Simulation summary

QSGW with the vertex gives rhombohedral H1 La1 O2 Se1 Sr1 [R3̄m] a fundamental gap from vertex-corrected quasiparticle self-consistent GW of 4.25 eV and a lowest direct QP bandgap (QSGW incl. vertex correction) of 4.25 eV.
r2SCAN meta-GGA predicts that Na2CaOs4P4 [I4/mmm] (face: (0 0 1)) has a Wulff-shape surface energy Σγ_hkl A_hkl/ΣA_hkl of 0.67 J/m2, a Wulff area ratio A_{hkl}/A_total for the dominant form of 65 %, an equilibrium morphology flatness of 4.03, a crystal elongation from the Wulff construction of 1, an equilibrium crystal shape (ECS) sphericity Ψ of 0.68 and a formation energy of a 5 nm nanoparticle of -0.437 eV per atom.
r2SCAN meta-GGA gives tetragonal Ca7 Mo1 O7 [P4/nmm] a theoretical minimum direct energy gap of 0.61 eV and a theoretical SOC-corrected band gap of 0.36 eV.
G₀W₀@r²SCAN, before the exciton predicts that 15R-SiC [R3m] has a theoretical G₀W₀ quasiparticle gap (excitonic effects neglected) of 3.20 eV.
r2SCAN meta-GGA gives triclinic B1 Co4 P1 Si2 [P1] a theoretical density of 7.02 g cm⁻³, a cohesive energy (E_coh) of 4.99 eV per atom and a density of states at the Fermi energy of 0.146 per eV per atom.
r2SCAN meta-GGA predicts that monoclinic Ga1 Hf6 N3 (301̄) [P2₁/m] has a work function φ of 4.04 eV.
r²SCAN+rVV10 gives the (130) surface of Mg10Sb2Te7 [Imm2] (remark: perhaps lowered by a distortion) a γ_surf of 0.54 J/m2.
HSE06 hybrid DFT predicts that cubic bismuth orthosilicate [I4̄3d] has a theoretical minimum direct energy gap of 5.39 eV. Experiment gives it an optical gap of 4.35 eV (single crystal, transmission cut-off wavelength).
r2SCAN meta-GGA predicts that half-Heusler HfPtPb has a total magnetic moment per atom of 0.00 μ_B/atom.
HSE06 hybrid DFT predicts that orthorhombic Ag3 Bi1 Cs6 Ta2 Te12 [Fddd] has a theoretical energy band gap of 0.00 eV.
r2SCAN meta-GGA gives AuTaNb2O8 [C2/c] an enthalpy of formation of -2.49 eV per atom.
r²SCAN+D4 gives orthorhombic germanium selenide [Pca2₁] an atomic volume of 24.6 Å³ per atom. Experimentally, GeSe (Pnma) has a volume of 22.57 Å³/atom (diffraction).
HSE06 hybrid DFT predicts that orthorhombic Al2 Cd1 Cs1 P3 [Ama2] has a theoretical energy band gap of 1.36 eV.
r²SCAN+rVV10 predicts that Cs2Ca2BiSb [P4mm] has a theoretical density of 4.31 g cm⁻³, an energy relative to the most stable decomposition products of 1 meV atom⁻¹ and a cohesive energy (E_coh) of 2.87 eV per atom.
r²SCAN+D4 predicts that beta′-arsenic telluride (001) has a γ_surf of 0.14 J/m2.
r2SCAN meta-GGA gives Hf₂AlN MAX phase (101̄1) a γ_surf of 1.86 J/m2.